DFT results

Calculations on tetragonal BaFCl (P4/nmm) with PBEsol+D3 yield a mean atomic volume of 22.3 Å³ per atom. When it is measured, the volume is 23.25 Å³/atom (diffraction). Calculations on Al4P2AsSb (R3m) with MACE-MPA-0+D3(BJ) (machine-learned potential) yield a mean atomic volume of 22.5 Å³ per atom. Calculations on monoclinic Sn3Ge5 (Pm) (pressurized to 0.5 GPa) with PBEsol yield a mean atomic volume of 26.9 Å³ per atom. With LDA, we obtain for orthorhombic Na2MgSe2 (Ibam) (+1.2% strain applied along the [001] axis) a mean atomic volume of 24.3 Å³ per atom. Calculations on monoclinic Sc3Al2N5 (C2/m) (-1.5% isotropic strain within the (100) plane) with PBEsol yield a mean atomic volume of 9.9 Å³ per atom. Calculations on Pb2HfNbO6 (I4mm) (at 5 GPa) with r²SCAN yield a mean atomic volume of 13.5 Å³ per atom. Calculations on chalcopyrite CdSiAs2 with PET-OMat-S (machine-learned potential) yield a mean atomic volume of 24.8 Å³ per atom. With PET-OMat-S (machine-learned potential), we obtain for tetragonal Pb4C3Ge (P-4m2) (pressurized to 6 GPa) a mean atomic volume of 20.7 Å³ per atom. Calculations on orthorhombic FeGe2 (Fmmm) (-2% isotropic strain within the (110) plane) with CHGNet 0.3.0 (machine-learned potential) yield a mean atomic volume of 14.2 Å³ per atom. With PBEsol, we obtain for Ta2S5 (Cmmm) (at 1.5 GPa) a mean atomic volume of 23.4 Å³ per atom. With PBEsol, we obtain for Mo3Sb7 (Im-3m) a mean atomic volume of 21.7 Å³ per atom. With PBE, we obtain for rhombohedral CdHgSSe (R3m) (pressurized to 4 GPa) a mean atomic volume of 26.7 Å³ per atom. With LAK, we obtain for Ti (Fm-3m) a mean atomic volume of 18.2 Å³ per atom. Measurements on Ti (P63/mmc) find a volume of 17.66 Å³/atom (diffraction). With SevenNet-l3i5 (machine-learned potential), we obtain for monoclinic MgZnO2 (Cm) a mean atomic volume of 12.3 Å³ per atom. Calculations on fcc Ca (Fm-3m) with MEAM (force field) yield a mean atomic volume of 43.4 Å³ per atom. When it is measured, the volume is 43.34 Å³/atom (diffraction). With PET-OMAD-S (machine-learned potential), we obtain for monoclinic GaInN2 (C2/m) a mean atomic volume of 11.3 Å³ per atom. Calculations on trigonal HfSSe (P3m1) with LDA yield a mean atomic volume of 22.2 Å³ per atom. With PBE, we obtain for orthorhombic TaRuRhCo (Pmmm) a mean atomic volume of 13.9 Å³ per atom. With PBEsol, we obtain for monoclinic SnSSe (Cc) (+0.8% strain applied along the [010] axis) a mean atomic volume of 29.1 Å³ per atom. With PET-OMAD-S (machine-learned potential), we obtain for orthorhombic MgCd2Zn2Te5 (Imm2) (-2% isotropic strain within the (001) plane) a mean atomic volume of 31.0 Å³ per atom. With PBEsol, we obtain for cubic K2NaAlF6 (Fm-3m) (-2% isotropic strain within the (111) plane) a mean atomic volume of 13.1 Å³ per atom. In experiments on unstrained K2NaAlF6 (Fm-3m), the volume is 13.36 Å³/atom (diffraction). With Tersoff (force field), we obtain for Ge5Si11 (Pm) (-2% biaxial strain in the (010) plane) a mean atomic volume of 20.2 Å³ per atom. Calculations on BaSnO2 (P4mm) (-1.5% biaxial strain in the (001) plane) with PBE+D3 yield a mean atomic volume of 18.8 Å³ per atom. With PBE, we obtain for rhombohedral Mg3Zn2O5 (R-3m) (-1.5% strain applied along the [0001] axis) a mean atomic volume of 9.7 Å³ per atom. With r2SCAN+D4, we obtain for hexagonal InGaSSe (P-6m2) (+1.5% isotropic strain within the (0001) plane) a mean atomic volume of 26.1 Å³ per atom. Calculations on SnC4 (R3m) with PET-OMat-S (machine-learned potential) yield a mean atomic volume of 9.5 Å³ per atom. With r2SCAN+D3(BJ), we obtain for monoclinic Sr2ScTaO6 (C2/c) (+1% isotropic strain within the (001) plane) a mean atomic volume of 13.1 Å³ per atom. With PBEsol, we obtain for Li8VO6 (R-3) a mean atomic volume of 8.0 Å³ per atom. With revTPSS, we obtain for InScN2 (P3m1) a mean atomic volume of 15.2 Å³ per atom. Calculations on Nb2S5 (Pmm2) with PBEsol yield a mean atomic volume of 22.1 Å³ per atom. With revPBE, we obtain for tetragonal CuO (P42/mmc) a mean atomic volume of 11.6 Å³ per atom. Experimentally, CuO (C2/c) has a volume of 10.13 Å³/atom (diffraction). With PBEsol, we obtain for Nb a mean atomic volume of 17.5 Å³ per atom. Experimentally, it has a volume of 18.56 Å³/atom (diffraction).